First-principles data

With PBE, we obtain for LaRuCo2Ga6 (Cmcm) a cell volume per atom of 17.9 Å^3/atom.

Calculations on Au2AsCl (R3m) with PBEsol yield a cell volume per atom of 23.0 Å^3/atom.

Calculations on LaYCuS4 (I4mm) (at 15 GPa) with MACE-MPA-0 (machine-learned potential) yield a cell volume per atom of 17.8 Å^3/atom.

With PET-OMat-S (machine-learned potential), we obtain for ordered Sn0.5GeSi1.5N4 (Pm) (-1% uniaxial strain along [010]) a cell volume per atom of 12.1 Å^3/atom.

With PET-OMat-S (machine-learned potential), we obtain for Mo (at 3 GPa) a cell volume per atom of 15.6 Å^3/atom. Experimentally, Mo (Im-3m) at ambient pressure has a volume of 15.58 Å³/atom (diffraction).

Calculations on SnGe5 (Imm2) with MACE-MPA-0 (machine-learned potential) yield a cell volume per atom of 25.1 Å^3/atom.

Calculations on NbRu3O8 (Cmmm) (at 4 GPa) with PET-OMat-S (machine-learned potential) yield a cell volume per atom of 10.9 Å^3/atom.

Calculations on Li2AgSn (Fm-3m) with PET-OMAD-S (machine-learned potential) yield a cell volume per atom of 16.4 Å^3/atom. Experiment gives it a volume of 17.68 Å³/atom (diffraction).

Calculations on AuB3Sb3 (Pm) with PBE yield a cell volume per atom of 22.5 Å^3/atom.

Calculations on PbSiCl6 (P312) with PBEsol+D3 yield a cell volume per atom of 27.9 Å^3/atom.

Calculations on Ba2SnTiO6 (Amm2) (+1.5% uniaxial strain along [010]) with PET-OMat-S (machine-learned potential) yield a cell volume per atom of 14.3 Å^3/atom.

With r2SCAN, we obtain for ordered Zr0.5Ti0.5Si (Pmc21) a cell volume per atom of 16.3 Å^3/atom.

Calculations on K4Ag2AsBi (Amm2) (+1.5% biaxial strain in the (001) plane) with PBEsol yield a cell volume per atom of 32.5 Å^3/atom.

With WC, we obtain for CsPbClI2 (Pmmm) (at 4 GPa) a cell volume per atom of 35.9 Å^3/atom.

Calculations on PbSrHfSnO6 (P4/mmm) with PBEsol yield a cell volume per atom of 13.6 Å^3/atom.

Calculations on NbW2 (Fmmm) with PBEsol yield a cell volume per atom of 16.2 Å^3/atom.